Calculated properties

Crystal & Symmetry & System & Functional & Remark & Result & expt. \\
\hline
TaMo4 & I4/m & (110) surface, 9.9 Å film & LDA & - & D(E) averaged from about 0.2 eV below to about 0.2 eV above E$_{F}$ 0.673 states/eV per atom & - \\
WMoSe3Te & Pmc21 & - & GLLB-SC & - & calculated min. direct gap 1.387 eV & - \\
Ga4TeSe3 & P3m1 & - & LDA & doubtful: it includes the strain energy of another functional's geometry & enthalpy of formation -0.46 eV/atom & - \\
NbNiSi & F-43m & (110) facet, 6.0 Å thin film & r2SCAN & - & vacuum work function 4.60 eV & - \\
Ge$_{2}$Si$_{3}$C$_{3}$Sn$_{2}$ & P3m1 & Sb substitutional on Sn (Sb$_\text{Sn}$) (3-fold site), sublattice concentration 1/6 & PBE & - & substitutional energy 1.40 eV & - \\
Cr$_{2}$SeTe & P4mm & two-dimensional (2D) nanosheet, number of layers: 2 & rev-vdW-DF2 & doubtful & magnetization M 0.16 μ_B/atom & - \\
BiSbSe$_{3}$ & - & two-dimensional (2D) nanosheet & PBE & - & electron affinity 5.01 eV & - \\
Ba$_{2}$SnS$_{4}$ & P2$_{1}$/c & As substitutional on S (As$_\text{S}$) (site 1 of 4), sublattice concentration 1/16 & PBE & - & unit-cell parameter a 8.412 angstrom; unit cell dimension b 8.957 angstrom; c lattice constant 12.20 angstrom; average nearest-neighbor distance at the doped site 2.609 angstrom; per-atom volume change ΔV/V$_{0}$ 0.299 % & - \\
alpha-PbO & P4/nmm & - & LDA & - & volume 18.8 Å³ per atom & volume = 19.64 Å³/atom (2 K, diffraction) \\
4H-SnS$_{2}$ & P6$_{3}$mc & two-dimensional (2D) nanosheet, number of layers: 2 & r2SCAN+rVV10 & - & ionization potential 7.04 eV & SnS2 (P-3m1): ionisation energy = 6.44 eV (single crystal, 300 K, slight surface contamination, possible band bending, XPS) \\
VReSi4 & C2/m & - & PET-OMat-S (machine-learned potential) & - & G$_{H}$ 166.3 GPa; polycrystalline Young's modulus (Hill) 393.8 GPa & - \\
NaCl-type BaS & - & (110) facet, 6.8 Å thin film & PBE & - & surface energy γ 0.72 J/m2 & - \\
HfGeO$_{4}$ & I4$_{1}$/a & neutral vacancy on the Hf sublattice (V$_\text{Hf}$), supercell of 24 atoms & PBEsol & - & calculated largest eigenvalue gap in the neighborhood of the Fermi level 3.249 eV; calculated highest occupied to lowest unoccupied eigenvalue gap 3.249 eV & - \\
BaSrTiSnO$_{6}$ & Pmmm & - & PBE & - & enthalpy of formation -2.64 eV/atom & - \\
BaHfO2 & R3m & - & PBEsol & - & D(E) averaged from about 0.2 eV below to about 0.2 eV above E$_{F}$ 0.208 states/eV per atom; avg. Fermi velocity v$_{F}$ 1.912 10⁵ m/s & - \\
4H-SiC & P6$_{3}$mc & (10-10) facet, 10.7 Å thick hydrogen-passivated film & LDA & - & ionization potential 5.12 eV & - \\